Computed values

YSc2InN4 (Pmm2) (+2% biaxial strain in the (001) plane) was studied in rSCAN, where its V/N equals 12.9 Å³ per atom.
wurtzite AlSb (P63mc, hexagonal) (under biaxial strain of -1.5% in the (0001) plane) was studied in MACE-MPA-0+D3(BJ) (machine-learned potential), where its V/N equals 28.4 Å³ per atom. When unstrained AlSb (F-43m) is measured, the volume is 28.86 Å³/atom (diffraction).
Within CHGNet 0.3.0 (machine-learned potential), Hf2GeTiO8 (P-42m) is found to have a V/N of 10.5 Å³ per atom.
Within MACE-MPA-0 (machine-learned potential), TaNbCN (P-6, hexagonal) (under biaxial strain of +1.5% in the (11-20) plane) is found to have a V/N of 12.0 Å³ per atom.